LiZrNO (Pmmn) by DFT-PBEsol (remark: without LO-TO splitting) => top optical phonon 593 cm⁻¹
HgSiF6 (R-3), on the lattice of HgGeF6 by DFT (r2SCAN) (remark: doubtful; without LO-TO splitting) => top optical phonon 686 cm⁻¹
Si₄C₃Ge (Pmm2), P = 6 GPa by DFT-PBEsol (remark: without LO-TO splitting) => top optical phonon 834 cm⁻¹
fergusonite YNbO₄ (C2/c) by DFT-PBEsol (remark: without LO-TO splitting) => top optical phonon 801 cm⁻¹ [measured: highest zone-centre phonon 832 cm⁻¹ (M fergusonite (monoclinic), Raman-active modes only, Raman spectroscopy)]
Sc₂NiAs (Amm2), ε_biax = -1% in the (001) plane by DFT-PBEsol (remark: without LO-TO splitting) => top optical phonon 275 cm⁻¹
InGa₃As₄ (Pmm2), +1% equibiaxial strain in (010), other strain components zero by DFT (r2SCAN) (remark: without LO-TO splitting) => top optical phonon 258 cm⁻¹
HfSn₄S₃Se₇ (P3m1) by PET-OMat-S+D3(BJ) (machine-learned potential) (remark: without LO-TO splitting) => top optical phonon 318 cm⁻¹
MgZrIrNi (F4̄3m) by PET-OMat-S (machine-learned potential) (remark: without LO-TO splitting) => top optical phonon 293 cm⁻¹
SrCu2O2 (I41/amd), +2% uniaxial strain along [001] by DFT-PBEsol (remark: without LO-TO splitting) => top optical phonon 593 cm⁻¹
CuIn₃P₂S₂ (P4̄m2) by SevenNet-l3i5 (machine-learned potential) (remark: without LO-TO splitting) => top optical phonon 336 cm⁻¹
InGa₅Sb₆ (R3), ε_biax = +1% in the (0001) plane by DFT-PBEsol (remark: without LO-TO splitting) => top optical phonon 211 cm⁻¹
K2PbHfTe4 (P2/m) by hybrid DFT (HSE06) (remark: without LO-TO splitting) => top optical phonon 144 cm⁻¹
Cd₅ZnSSe₅ (R3) by HSE12s (remark: without LO-TO splitting) => top optical phonon 271 cm⁻¹
MgAgCl3 (R-3), +4.5% biaxial strain in the (0001) plane by r2SCAN+D3(BJ)-ATM (remark: without LO-TO splitting) => top optical phonon 271 cm⁻¹
ZrWCoSi₂ (I4̄m2), ε_biax = -3% in the (110) plane by hybrid DFT (HSE06) (remark: doubtful; without LO-TO splitting) => top optical phonon 569 cm⁻¹
In₂Ga₃Sb₃As₂ (R3m) by MACE-MPA-0 (machine-learned potential) (remark: without LO-TO splitting) => top optical phonon 222 cm⁻¹
RbSrCO₃F (P6̄m2), ε_biax = -1% in the (101̄0) plane by r2SCAN+D3(BJ)-ATM (remark: without LO-TO splitting) => top optical phonon 1455 cm⁻¹
RbCaIrH₆ (F4̄3m) by N12 (remark: without LO-TO splitting) => top optical phonon 2037 cm⁻¹
VWP₂ (P3̄m1) by PET-OMat-S (machine-learned potential) (remark: without LO-TO splitting) => top optical phonon 438 cm⁻¹
BiAg₂GaS₄ (I4̄) by HSE12s (remark: without LO-TO splitting) => top optical phonon 340 cm⁻¹
Nb₄ZnC₂S (P6̄m2) by SevenNet-0 (machine-learned potential) (remark: without LO-TO splitting) => top optical phonon 489 cm⁻¹
Hf₃Ru₂Cu (P4/mmm) by MACE-MPA-0 (machine-learned potential) (remark: without LO-TO splitting) => top optical phonon 166 cm⁻¹
pyrite-type SiO₂, P = 3 GPa by PET-OMAD-S (machine-learned potential) (remark: without LO-TO splitting) => top optical phonon 814 cm⁻¹ [measured: SiO2 (P42/mnm) at ambient pressure: highest zone-centre phonon 966.2 cm⁻¹ (Raman)]
Mo3B4 (Immm) by DFT (r2SCAN) (remark: without LO-TO splitting) => top optical phonon 773 cm⁻¹